formula	symmetry	case	lab value	functional	remark	static dielectric constant κ
tin disulfide	P42/nmc	-	SnS2 (P-3m1): static permittivity 17.8 (in the basal plane, infrared reflectivity)	PBE+D3(BJ)	doubtful	11.6
strontium selenide	Fm-3m	+3.6% [001]/[110] shear strain	unstrained SrSe (Fm-3m): static permittivity 8.5	DFT (LDA)	-	11.3
Ge2SSe3	C2	-	-	DFT-PBE	-	9.9
4H-silicon carbide	-	-	static permittivity 9.66 (4H, 300 K)	DFT (r2SCAN)	-	10.0
TiPBr	P3m1	-1.5% biaxial strain in the (0001) plane, other dimensions held	-	PBE+D3(BJ)	doubtful	29.5
rock salt magnesium sulfide	Fm-3m	+2% biaxial (001) strain at constant perpendicular cell length	unstrained MgS (rock salt, Fm-3m): static permittivity 11	DFT-PBEsol	-	17.6
columbite titanium dioxide	-	-	TiO2 (rutile, P42/mnm): static permittivity 100 (static)	DFT-PBEsol	-	65.9
magnesium zinc oxide (MgZnO2)	P3m1	-	-	DFT-PBE	-	7.9
CdMgSSe	P3m1	+1.5% biaxial (0001) strain at constant perpendicular cell length	-	DFT-PBE	-	9.0
aluminum indium arsenide (Al5InAs6)	P31m	-	-	DFT (r2SCAN)	-	10.8
Al4AsSb3	I-42m	+2.4% biaxial strain in the (001) plane, other dimensions held	-	DFT-PBEsol	doubtful	13.8
PZT 50/50	R3m	-	PbZr0.5Ti0.5O3 (alloy, P4mm): static permittivity 641 (298 K, capacitance bridge)	DFT-PBEsol	-	140.4
Al2PAs	P3m1	(0001)-plane biaxial strain: +0.75%	-	DFT (r2SCAN)	-	9.9
MoAsBr	R3m	-	-	PBE+D3(BJ)	doubtful	22.8
Zn4SeS3	P-43m	-	-	DFT-PBEsol	-	9.3
Al4PAs3	Pmm2	-	-	DFT-PBE	-	11.3
Cs2O6IBr	Cm	(001)-plane biaxial strain: -2%	-	DFT-PBEsol	-	6.7
cubic barium zirconate	-	(111)-plane biaxial strain: -2%	unstrained BaZrO3 (Pm-3m): static permittivity 43 (ceramic, at 1 MHz)	DFT-PBE	-	65.4
2H-gallium phosphide	-	ε_[11-20] = +0.8%, uniaxial	unstrained GaP (zincblende, F-43m): static permittivity 11.15 (300 K)	DFT-PBEsol	doubtful	12.4
scandium aluminum nitride (ScAl3N4)	Pm-3m	uniaxial ε_[110] = +3%, ε⊥ = 0	Al0.75Sc0.25N (wurtzite, P63mc): static permittivity 12.5 (film, along c, impedance spectroscopy)	DFT-PBEsol	-	42.8
HfZrO4	P-4m2	-	Hf0.5Zr0.5O2 (alloy, mixed orthorhombic/tetragonal): static permittivity 61 (298 K, 10 nm ALD film, oxygen-deficient (0.1 s ozone dose), 1 kHz, zero bias, small-signal capacitance)	DFT-PBE	doubtful	137.9
Al2PCl2Br	P2/m	+3% shear strain between [001] and [010]	-	PBE+D3(BJ)	doubtful: the cell may not be fully relaxed	5.7
PbSi7C8	Pm	-	-	DFT (r2SCAN)	-	11.1
rutile-type zirconia	P42/mnm	-	ZrO2 (phase not stated): static permittivity 25	DFT-PBEsol	-	35.5